Simulation summary

When a (11-20)-oriented LiSe<sub>2</sub>V surface (R3m, #160) (16.8 Å thick film) is calculated with r2SCAN+rVV10, the calculated lowest direct bandgap is 0.366 eV.
We ran HSE06 on a (001)-oriented MoN<sub>3</sub>Y surface (C2/c, #15) (11.5 Å thick film) and found that its calculated lowest direct bandgap is 2.443 eV.
We ran r2SCAN+D3(BJ)-ATM on thortveitite-type scandium pyrogermanate and found that its calculated lowest direct bandgap is 5.147 eV.
When As<sub>2</sub>Ga<sub>5</sub>P<sub>3</sub> (Cm, #8) is calculated with HSE06, the calculated lowest direct bandgap is 2.074 eV. As measured, GaP0.6As0.4 (alloy, F-43m) has a smallest direct gap of 2.16 eV (polycrystal, 1e+17 carriers per cm³, 300 K, electroreflectance).
We ran HSE06 on a (101) film of RbIF (about 8 Å thick (on the ordered crystal's own axes), with Na for the outermost Rb) and found that its calculated lowest direct bandgap is 2.508 eV.
When a (100)-oriented Ba<sub>4</sub>BiOSb surface (I4mm, #107) (10.4 Å thick film) is calculated with HSE06, the calculated lowest direct bandgap is 0.684 eV.
When the (001) surface of FeAsSe (P21/c) (10.8 Å film) is calculated with HSE06, the calculated lowest direct bandgap is 1.234 eV. When bulk FeAsSe (arsenopyrite type, P21/c) is measured, the band gap is 0.6 eV (ceramic, thermal gap, from data at 600-900 K, resistivity versus temperature).
We ran EV93 on a (001) slab of cobalt phosphoselenide (CoPSe) (P2<sub>1</sub>3, #198) (13.8 Å thick film) and found that its calculated lowest direct bandgap is 0.313 eV.
We ran HSE06 on Al<sub>4</sub>AsGaP<sub>4</sub> (Cm, #8) and found that its calculated lowest direct bandgap is 2.601 eV.
When AgF<sub>4</sub>Sc (P2<sub>1</sub>/c, #14) is calculated with r2SCAN+D3(BJ), the calculated lowest direct bandgap is 2.865 eV.
We ran N12-SX on Ba<sub>2</sub>H<sub>6</sub>Os (Fm-3m, #225) and found that its calculated lowest direct bandgap is 3.460 eV.
When the (010) surface of AgInTe2 (Pna21) (9.1 Å film) is calculated with HSE06, the calculated lowest direct bandgap is 1.935 eV. Experimentally, bulk AgInTe2 (I-42d) has a smallest direct gap of 1.12 eV (300 K, absorption).
When the (10-10) surface of CsH (P63/mmc) (14.9 Å film) is calculated with PBEsol, the calculated lowest direct bandgap is 1.532 eV. Measurements on CsH (Fm-3m) find a band gap of 4.4 eV (at zero pressure).
We ran PBEsol on a (100)-oriented NaPSe<sub>3</sub> surface (P-1, #2) (17.6 Å thick film) and found that its calculated lowest direct bandgap is 1.202 eV.
When a (11-20)-oriented OSrTeZn surface (P6<sub>3</sub>mc, #186) (4.2 Å thick film) is calculated with r2SCAN, the calculated lowest direct bandgap is 3.139 eV.
We ran HSE06 on a (10-10)-oriented MgSe<sub>4</sub>Te<sub>2</sub>Zn<sub>5</sub> surface (P31m, #157) (18.5 Å thick film) and found that its calculated lowest direct bandgap is 2.602 eV.
When ZnTe (P42/mnm) is calculated with HSE06, the calculated lowest direct bandgap is 2.247 eV. When ZnTe (F-43m) is measured, the band gap is 2.26 eV (bulk).
When a (001)-oriented Ba<sub>2</sub>Li<sub>3</sub>N<sub>4</sub>Ta surface (C2/c, #15) (14.4 Å thick film) is calculated with BEEF-vdW, the calculated lowest direct bandgap is 1.272 eV.
When a sheet of VMoNbS6 (Cm) (1 layer) is calculated with HSE06+D3(BJ), the calculated lowest direct bandgap is 0.559 eV.
When a (110) surface slab of I<sub>2</sub>Pb<sub>3</sub>S<sub>2</sub> (≈12-Å-thick layer with the outermost Pb substituted by Ge, indices in the ordered crystal's lattice basis) is calculated with PBEsol, the calculated lowest direct bandgap is 1.902 eV.
We ran HISS on Ag<sub>2</sub>CuSbSe<sub>4</sub> (I-42m, #121) (remark: doubtful) and found that its calculated lowest direct bandgap is 0.381 eV.
We ran PBEsol on O<sub>5</sub>TiW (Cm, #8) and found that its calculated lowest direct bandgap is 1.617 eV.
When a (11-20) slab of barium stannate (BaSnO<sub>3</sub>) (R-3, #148) (5.7 Å thick film) is calculated with HSE06, the calculated lowest direct bandgap is 4.117 eV. As measured, bulk BaSnO3 (cubic perovskite, Pm-3m) has a smallest direct gap of 3.57 eV (single crystal, 300 K, STEM-EELS).
When a (010)-oriented AsGaInSb surface (Cm, #8) (8.6 Å thick film) is calculated with LDA, the calculated lowest direct bandgap is 0.883 eV.